Simulation summary

[PBE] HgMg2STe2 (P3m1) (remark: without LO-TO splitting): highest phonon wavenumber at q = 0 (without LO–TO splitting) = 332 cm^-1
[PBE] SnZn4S5 (I-4m2) (remark: doubtful): conduction-band effective mass = 0.70 m0
[PBEsol] Sc2AlN3 (Immm), -1.5% (001) biaxial strain (remark: without LO-TO splitting): highest phonon wavenumber at q = 0 (without LO–TO splitting) = 638 cm^-1
[r2SCAN] InGaO3 (Cm), -3.6% uniaxial deformation along [010], cell otherwise fixed: hole eff. mass (directional harmonic avg.) = 3.868 m0
[r2SCAN] Sr2ZrGeO6 (Fm-3m): calculated minimum direct band gap = 4.843 eV
[rVV10] ZrSSe (Cm): density ρ = 4.543 g/cm3, mean distance to the closest neighbouring atom = 2.625 angstrom, unit-cell parameter a = 12.07 angstrom, b = 7.522 angstrom, c = 6.513 angstrom, conventional unit-cell parameter β = 90.42 degrees
[PBEsol] Si3Ge3N8 (Pm), +1.5% biaxial strain in the (010) plane: unit-cell parameter a = 7.962 angstrom, b = 2.987 angstrom, c = 7.990 angstrom, density ρ = 4.166 g/cm3, mean distance to the closest neighbouring atom = 1.782 angstrom, minimum first-shell coordination distance d_min of Si = 1.744 angstrom
[LDA+SOC] Sr3In (Fm-3m): near-Fermi-level density of states (DOS, window half-width ≈ 0.2 eV) = 0.794 states/eV per atom, avg. Fermi velocity vF = 3.539 10⁵ m/s
[MACE-MPA-0 (machine-learned potential)] LuScZr2O7 (Imma): ΔEf = -3.46 eV/atom
[optB88-vdW] Fe2AsBr (P-6m2), AFM stacking of FM (10-10) layers (remark: doubtful: it includes the strain energy of another functional's geometry): E − EFM (reference started ferromagnetic) = -138.8 meV per Fe atom
[LAK] La2PtO4 (I4/mmm), pressurized to 2 GPa: calculated band gap Eg = 0.00 eV
[GW (G0W0@PBE)] ScInN2 (P3m1): calculated band gap Eg = 2.02 eV
[PBEsol] ScB2N3 (P3m1): ΔEf = -0.79 eV/atom
[SevenNet-0+D3(BJ) (machine-learned potential)] SnSi7C8 (R3m), +3.6% shear strain between [0001] and [1-100]: strain energy Es = 4.326 meV per atom, shear stress = 3.504 GPa
[PBEsol] YSc3InN5 (Cm), -1.5% biaxial strain in the (010) plane: conduction-band effective mass = 0.40 m0
[PBEsol] Sc2GaAl3N6 (Cm), +1% [001] uniaxial strain: unit-cell parameter a = 11.64 angstrom, b = 3.244 angstrom, c = 7.723 angstrom, density ρ = 3.793 g/cm3, mean distance to the closest neighbouring atom = 1.926 angstrom, minimum first-shell coordination distance d_min of Al = 1.854 angstrom
[PBE+U] perovskite Mn2SbFeO6: maximum atom-resolved spin moment = 4.620 Bohr magnetons
[SevenNet-0 (machine-learned potential)] CoAuSn8 (C222): frequency of the lowest Γ-point optical mode (negative values denote imaginary frequencies) = 28.74 cm^-1
[r2SCAN] ordered W0.375Mo0.625N (C2/m), -1% [001] uniaxial strain (remark: doubtful: the cell may not be fully relaxed): mean ε_trans = 0.180 %
[PBE] GeSiO4 (C2): minimum first-shell coordination distance d_min of Ge = 1.754 angstrom, maximum distance from Ge to its first-shell neighbors = 1.759 angstrom
[PBEsol] Li7SbO6 (R3) (remark: doubtful): hole eff. mass (directional harmonic avg.) = 4.849 m0
[MACE-MPA-0 (machine-learned potential)] gamma-CsSnBr3: atomic volume = 39.5 Å³ per atom
[PET-OMat-S (machine-learned potential)] tetragonal Fe2B (I4/mcm): atomic volume = 9.0 Å³ per atom; vs measured: volume = 9.24 Å³/atom (diffraction)
[PBE+D3(BJ)] ordered BiOCl0.75Br0.25 (Amm2), -1.5% (001) biaxial strain: unit-cell parameter a = 3.855 angstrom, b = 7.709 angstrom, c = 15.43 angstrom, density ρ = 7.867 g/cm3, mean distance to the closest neighbouring atom = 2.565 angstrom, minimum first-shell coordination distance d_min of Cl = 3.026 angstrom